First-principles data

* Al4Cu3La2Mg in P-4m2: HSE06 shear modulus (Hill average) 36.17 GPa, Young's modulus (Hill average) 93.12 GPa, elastic constant C11 108.6 GPa, elastic constant C12 57.09 GPa, elastic constant C13 57.41 GPa, elastic constant C33 96.59 GPa
* C5Ge4Si7 in Pm: PBEsol formation energy 0.5 eV/atom
* HfTa2Si2C5 in R3m: PET-OMAD-S (machine-learned potential) bulk modulus 192 GPa
* MgTe in F-43m: HSE06 calculated band gap 3.3 eV [observed: band gap = 3.4 eV (zincblende, direct, low temperature)]
* As4PbS8 in F-43m, at a pressure of 4.5 GPa: PBEsol calculated band gap 0.0 eV
* Ni6HfGe6 in P6/mmm, (0001) biaxial strain, ε = -0.75%: HSE12s+SOC density of states within about 0.4 eV of the Fermi level 0.402 states/eV per atom
* Rh2UGe2 in I4/mmm: SevenNet-0 (machine-learned potential) formation energy -0.6 eV/atom
* CuAu-ordered CuGaS2 in P-4m2: r²SCAN electron effective mass 0.17 m_e [observed: CuGaS2 (I-42d): electron mass = 0.13 m_e (phase-shift-difference)]
* USb2 in P4/nmm: PET-OMat-S (machine-learned potential) volume 27 Å³/atom [observed: volume = 26.59 Å³/atom (diffraction)]
* Ba4CuAuAs2 in P4/mmm: r²SCAN hole mass (harmonic mean over directions) 0.210 m_e
* UV2 in Fd-3m, +1.5% uniaxial strain along [001]: PBEsol volume 16 Å³/atom
* EuGe2-type BaSi2, -0.8% [11-20] uniaxial strain: r²SCAN density of states within about 0.2 eV of the Fermi level 0.283 states/eV per atom, mean Fermi velocity 5.731 10⁵ m/s, energy relative to the unstrained cell 0.460 meV/atom, uniaxial stress, positive in tension -0.751 GPa
* Pd6MnV in P4/mmm, at a pressure of 10 GPa: AM05 magnetic moment 0.6 μB/atom
* PtC in R-3m: r²SCAN-L calculated band gap 0.0 eV
* Ti2WCr3C6 in C2/m: PET-OMat-S (machine-learned potential) volume 9 Å³/atom
* Al3Cu3Ru in R3m: PBEsol density of states within about 0.2 eV of the Fermi level 0.527 states/eV per atom
* PbSrCu2Lu2S6 in Amm2, uniaxial [100] strain of +1.5%, laterally clamped: HSE06 calculated band gap 2.6 eV
* SnZnMg2O4 in C2/m: mBEEF formation energy -1.9 eV/atom
* C6H12N2O8 in P-1, at a pressure of 4 GPa: HISS calculated smallest direct gap 6.571 eV
* SbGaO2Se in P4mm, (001) biaxial strain, ε = +0.75%: r²SCAN onset of strong absorption (10 per μm) 2.518 eV, reflectance at 589 nm 30.59 %, refractive index at 589 nm 3.470, extinction coefficient at 589 nm 0.127, refractive index at 193 nm 1.818, extinction coefficient at 193 nm 1.840
* RuSiO4 in Cmmm: r²SCAN formation energy -2.0 eV/atom
* CO2 in Pa-3, at 8 GPa: r²SCAN+D3(BJ) (remark: doubtful) hole mass (harmonic mean over directions) 2.844 m_e
* 2H-CdI2: rev-vdW-DF2 volume 36 Å³/atom [observed: CdI2 (P3m1): volume = 35.45 Å³/atom (diffraction)]
* PdFe2Mn3 in P3m1: r²SCAN (remark: not the ground state) elastic constant C13 35.86 GPa, elastic constant C33 253.3 GPa, elastic constant C44 38.73 GPa, largest spin moment on one atom 3.900 μB, Poisson's ratio (Hill average) 0.328, longitudinal speed of sound in a polycrystal 4.533 km/s